rhombohedral Zr$_2$CrFe$_3$ intermetallic (R$\bar{3}$m) by mTASK (remark: not the ground state) -> N(E) within ~0.2 eV of E$_F$ 0.545 states/eV per atom, spin polarization near the Fermi level -45.01 %, largest on-site spin moment 3.332 μB
SiC (Imm2), +2.25% biaxial strain in the (010) plane by PBE0 -> calculated band gap E$_g$ 1.9 eV; vs experimental value: unstrained SiC (4H, P63mc): band gap = 3.27 eV (298 K)
orthorhombic AgBHg$_2$S$_4$ (Pmn2$_1$) by DFT-LDA -> calculated band gap E$_g$ 0.5 eV
trigonal calcium lanthanum zinc arsenide (CaLaZn$_2$As$_2$) (P$\bar{3}$m1) by WC (remark: doubtful: it includes the strain energy of another functional's geometry) -> heat of formation -0.8 eV/atom
tetragonal TiGe$_2$ (titanium digermanide) (I4/mmm) by HSE06 hybrid DFT -> atomic volume 16 Å³/atom; vs experimental value: TiGe2 (Fddd): volume = 15.97 Å³/atom (diffraction)
tetragonal PtZnAu$_2$ intermetallic (I4/mmm) by WC -> N(E) within ~0.4 eV of E$_F$ 0.315 states/eV per atom
rhombohedral As$_2$In$_7$P$_2$Sb$_3$ (R3m), +1.2% uniaxial deformation along [0001] by PET-OMat-S (machine-learned potential) -> atomic volume 32 Å³/atom
tetragonal Ag$_2$CdGeS$_4$ (I$\bar{4}$), +2.25% (001) biaxial strain, out-of-plane dimension fixed by HSE06 hybrid DFT -> mean NN distance 2.385 angstrom, smallest first-neighbour distance of silver 2.601 angstrom, d$_{max}$ from Ag to its first coordination shell 2.673 angstrom
hexagonal diamond silicon, +1.5% shear deformation between [1$\bar{1}$00] and [0001] by SCC-DFTB (tight binding) -> minimum optical phonon frequency ω$_{min}$ at the Γ point (imaginary modes negative) 125.6 cm⁻¹
Li4AgAu3Se4 (C2/m) by HSE06 hybrid DFT (remark: doubtful: it relaxed to a cell whose proportions differ from the given one's by over 8%) -> conduction-band effective mass 0.32 m_0
tetragonal ScRhIr$_2$ intermetallic (P4/mmm) by MS-B86bl -> N(E) within ~0.2 eV of E$_F$ 0.969 states/eV per atom, Fermi-surface average of v$_F$ 4.110 10⁵ m/s
trigonal BiGeSe$_3$ (P$\bar{3}$1m) by r2SCAN+D3(BJ) -> atomic volume 28 Å³/atom
Cs2NaRhF6 (Fm-3m), +4.5% biaxial strain in the (001) plane by r2SCAN meta-GGA (remark: without LO-TO splitting) -> highest optical phonon frequency at Γ 513 cm⁻¹
monoclinic S$_5$Se$_3$Zr$_4$ (Cm) by DFT-LDA -> directional harmonic mean hole mass ⟨1/m$_h$*⟩⁻¹ 0.269 m_0
orthorhombic Nb$_2$Pd intermetallic (Fmmm), +1% (100) biaxial strain, out-of-plane dimension fixed by r2SCAN+rVV10 -> N(E) within ~0.2 eV of E$_F$ 0.697 states/eV per atom, Fermi-surface average of v$_F$ 5.208 10⁵ m/s, E(ε) − E(0) 4.303 meV atom⁻¹, average in-plane stress (σ$_{xx}$ + σ$_{yy}$)/2 (tensile > 0) 4.062 GPa
TlAsTe2 (R3m) by MACE-MPA-0 (machine-learned potential) -> atomic volume 32 Å³/atom